Computed values

With PBEsol+DMFT, we obtain for CaTaNbFe3 (I4/mmm) (on the lattice of CaTaNbRu3) a largest lasting moment of a d shell in the paramagnet of 0.587 μB, a largest instantaneous moment of a d shell of 1.838 μB and a mass enhancement of the quasiparticles of 1.799.
With r2SCAN+D3(BJ), we obtain for C28H16N2 (#15) a calculated smallest direct gap of 1.681 eV.
With DFT (PBEsol), we obtain for CaLaSeS (#99) an energy of formation of -2.09 eV/atom.
Calculations on beta-krypton(II) fluoride (#136) (at 2 GPa) with B1WC yield a calculated band gap of 4.68 eV.
With HSE06 hybrid DFT, we obtain for intermetallic Ni3AuZn (#15) a calculated band gap of 0.00 eV.
Calculations on intermetallic Zr4CuNi (#97) with r2SCAN meta-GGA yield a volume of 18.6 Å³/atom.
With mBEEF, we obtain for hafnium tantalum molybdenum sulfide (HfTaMoS6) (#146) a net moment of 0.33 μB/atom.
With DFT (PBEsol), we obtain for Nb3Mo3PbGe (R3) (+2% uniaxial strain along [0001]) a volume of 16.8 Å³/atom.
Calculations on antifluorite Mg2Ge (Fm-3m) (-1% biaxial strain in the (111) plane) with HSE06 hybrid DFT yield a calculated band gap of 0.47 eV. Experiment gives unstrained Mg2Ge (Fm-3m) a band gap of 0.57 eV (0 K, indirect).
Calculations on gold silver bromide (AuAgBr5) (#12) (-0.8% biaxial strain in the (100) plane) with HSE06+D3(BJ) (remark: doubtful: the k-mesh, or the interpolation on it, may be too coarse) yield a density of states within about 0.2 eV of the Fermi level of 0.066 states/eV per atom.
Calculations on tin selenide (Sn3Se4) (#12) with DFT (PBEsol) yield a density of states within about 0.2 eV of the Fermi level of 0.387 states/eV per atom.
Calculations on manganese monotelluride (#194) with DFT-LDA yield a volume of 21.5 Å³/atom. Experimentally, it has a volume of 25.25 Å³/atom (diffraction).
With PET-OMAD-S (machine-learned potential), we obtain for Ag2Ga2STe3 (#6) (P1 order with 50% unlike pairs) a highest zone-centre vibration of the computed cell of 364.5 cm⁻¹ and an energy relative to the C2 order of 96.69 meV/atom.
Calculations on intermetallic Ti2Nb2MoNi (#99) with DFT (PBEsol) yield a bulk modulus of 177 GPa.
Calculations on Na2CdSnCl6 (R3) with rMGGAC yield a hole mass (harmonic mean over directions) of 1.670 m_e.
Calculations on Hf2Pt2Co2ZnGa (P-4m2) (at 4.5 GPa) with DFT (PBEsol) yield a lattice constant a of 4.381 Å, a lattice constant c of 6.053 Å, a density of 14.29 g/cm³, a mean distance to the nearest neighbour of 2.660 Å, a shortest distance from Hf to its first shell of neighbours of 2.659 Å and a longest distance from Hf to its first shell of neighbours of 2.666 Å.